Computed values

HSEsol predicts that the (11-20) surface of potassium chromite (KCrO2) (P6_3/mmc) (4.6 Å thick film) (remark: not the ground state) has a net magnetic moment μ of 0.75 μ_B/atom.

r2SCAN predicts that MnB (I41/amd) has a net magnetic moment μ of 1.05 μ_B/atom. In experiments on MnB (Pnma), the saturation moment per atom is 0.9182 μB (powder, magnetometry).